Calculated properties

anatase (titanium dioxide); BLYP; computed band gap 2.10 eV; vs measured: band gap = 3.2 eV (anatase)
monoclinic zirconium tetrachloride (space group P2/c), structure from r2SCAN with the rVV10 vdW correction; RPA (remark: from hcp Zr); ΔE$_{f}$ -1.99 eV per atom; vs measured: formation enthalpy = -982 kJ/mol (298 K)
rock-salt EuSe (space group Fm-3m); rVV10; shear modulus (isotropic average) 32.7 GPa; Young's modulus (isotropic average) 80.1 GPa; aggregate Poisson's ratio 0.224; elastic stiffness c11 125 GPa; elastic stiffness c12 9.7 GPa; elastic stiffness c13 9.7 GPa; vs measured: C11 = 116 GPa (cubic, 77 K), C12 = 12 GPa (cubic, 77 K)
orthorhombic zinc selenite (space group Pbca); LAK; ΔE$_{f}$ -1.27 eV per atom; vs measured: ZnSeO3 (β): formation enthalpy = -652.7 kJ/mol (single crystal, 298.15 K, solution calorimetry)